DFT results

r²SCAN+rVV10 predicts that AuIn24As7Se48 (P1, triclinic) (spin-unpolarized) has a cell volume per atom of 27.3 A^3/atom. r2SCAN gives KCd4As3 (R-3m, rhombohedral) a shear modulus of 21 GPa and an elastic modulus (E) of 54 GPa. r2SCAN gives an AlB15As8P8(20-1) slab (C2, monoclinic) (remark: may be polar) a γ_surf of 1.79 J/m2. r2SCAN gives a Mn3Pd7(511) slab (Cmmm, orthorhombic) a vacuum work function of 4.69 eV. r2SCAN gives epsilon-tricopper antimonide a formation energy from the elements of 0.10 eV per atom. When Cu3Sb (phase not stated) is measured, the formation enthalpy is -2.5 kcal/mol, or -0.0271 eV/atom (298 K). r2SCAN gives BaCu7Ga6 (Ibam) a cell volume per atom of 15.1 A^3/atom. HSE06+D3 gives Rb2Cd3SnP4 (Cm, monoclinic) a cell volume per atom of 25.7 A^3/atom. r2SCAN predicts that SrTi(PO4)2 (C2/c, monoclinic) has a cell volume per atom of 13.0 A^3/atom. In experiments on SrTi(PO4)2 (C2/c), the volume is 12.90 Å³/atom (293 K, diffraction).